As measured, ZnSnP2 (I-42d) has a thermal conductivity of 4.2 W/(m K) (polycrystal, 300 K, flash thermal diffusivity). DFT-PBEsol predicts that ordered chalcopyrite ZnSnP2 has a minimum optical phonon frequency ω_min at the Γ point (imaginary modes negative) of 79.62 cm-1, a lattice thermal conductivity at 300 K, averaged over x, y and z of 38.84 W m-1 K-1, a lattice thermal conductivity κ_⊥ (normal to c) at 300 K of 37.98 W m-1 K-1, a lattice thermal conductivity in the c direction at 300 K of 40.55 W m-1 K-1 and an average lattice thermal conductivity of the isotopically pure crystal at 300 K of 44.89 W m-1 K-1.

SevenNet-l3i5 (machine-learned potential) predicts that K2H2SSe in Pm has a minimum optical phonon frequency ω_min at the Γ point (imaginary modes negative) of 59.86 cm-1.